Simulation summary

According to GGA-PBEsol, PtNi2In4 (R-3m) (+1.5% strain applied along the [0001] axis) has a volume of 18.9 Å3/atom.

According to GGA-PBEsol, Sc6Zn6SnPb2 (C2/m) (at 9 gigapascals) has a DOS within ~0.4 eV of EF of 0.706 states/eV per atom.

At the MACE-MPA-0 (machine-learned potential) level, Mg3Hg2Se5 (I-4m2) (+1.5% isotropic strain within the (001) plane) shows a strain-induced change in total energy of 1.558 meV/atom and a mean in-plane stress σ∥ (positive = tensile) of 0.576 GPa.

According to GFN1-xTB (tight binding), wurtzite germanium carbide (P63mc) (-2.25% biaxial strain parallel to (0001), zero out-of-plane strain) has a calculated band gap Eg of 3.32 eV.

At the GGA-PBEsol level, CoPd5 (Cmmm) shows a magnetization M of 0.62 μ_B/atom.

According to SevenNet-l3i5 (machine-learned potential), NaRuBi2O6 (R3) has a volume of 14.3 Å3/atom.

At the r2SCAN meta-GGA level, Ba2InSbP (P21/m) (at 2 gigapascals) shows a DOS within ~0.2 eV of EF of 0.469 states/eV per atom.

At the AM05 level, V2Ni3 (Cmcm) (remark: doubtful: it includes the strain energy of another functional's geometry) shows a ΔHf of -0.17 eV per atom.

According to HSE06 hybrid DFT, Sn3GeTe4 (P2/c) (-1.5% uniaxial strain along [001]) has a calculated lowest direct bandgap of 0.253 eV and a median ħω of optical transitions of 1.705 eV.

At the GGA-PBEsol level, Fe3CoNi4 (P4/mmm) shows a ΔHf of -0.04 eV per atom.

At the SevenNet-l3i5 (machine-learned potential) level, ZrVSi (P-62m) (remark: doubtful: it relaxed to a cell whose proportions differ from the given one's by over 8%) shows a volume of 16.5 Å3/atom. Experimentally, ZrVSi (P4/nmm) has a volume of 16.41 Å³/atom (diffraction).

According to DFT-LDA, B4As3P (P-43m) has a volume of 12.8 Å3/atom.

According to r2SCAN meta-GGA, Ga5AlP2Sb4 (C2) (-1.6% isotropic strain within the (001) plane) has an electron effective mass m* of 0.10 m₀.

According to HSE03, Ag5Zn3 (P2/m) has a calculated band gap Eg of 0.00 eV.

At the r2SCAN meta-GGA level, Au4AlGa (Pmc21) shows a ΔHf of -0.21 eV per atom.

At the GGA-PBEsol level, V2Sb (I4/mmm) shows a ΔHf of -0.09 eV per atom.

At the GGA-PBEsol level, Cr2Pt3Cu (P4/mmm) shows a volume of 13.2 Å3/atom.

At the SevenNet-l3i5 (machine-learned potential) level, La2YBiO4Te2 (Amm2) shows a K0 of 61 GPa.

According to BEEF-vdW, Zr3As (I-4) has a volume of 21.0 Å3/atom.

At the OFR2 level, VRu3 (Pm-3m) shows a DOS within ~0.2 eV of EF of 1.158 states/eV per atom and an average Fermi velocity of 4.436 10⁵ m/s.

At the r2SCAN meta-GGA level, Zr4VMo5Ir2 (Amm2) (strained +3.6% in shear between [100] and [001]) shows an average nearest-neighbour interatomic distance of 2.711 Å, a shortest Zr–X distance (X in the first shell) of 2.972 Å and a maximum first-shell Zr–neighbour separation r_max of 3.463 Å.

According to MACE-MPA-0+D3(BJ) (machine-learned potential), Sn2PtS3Se3 (P3m1) (+1% strain applied along the [1-100] axis) has a strain-induced change in total energy of 0.726 meV/atom and a uniaxial stress (+ tensile, − compressive) of 1.023 GPa.

At the rev-vdW-DF2 level, WSSe (Pm) (+1.5% uniaxial strain along [001]) shows a calculated band gap Eg of 0.99 eV. Experimentally, WSSe (P3m1) has an optical gap of 1.89 eV (film, 1 layer, 4 K, reflectance contrast and photoluminescence).

According to r2SCAN meta-GGA, MgNb2C (R3m) has a DOS within ~0.2 eV of EF of 0.468 states/eV per atom, an average Fermi velocity of 2.723 10⁵ m/s, a VRH shear modulus G of 72.55 GPa, a VRH-averaged elastic modulus E of 183.6 GPa, a stiffness matrix element C11 of 252.4 GPa and a stiffness matrix element C12 of 117.2 GPa.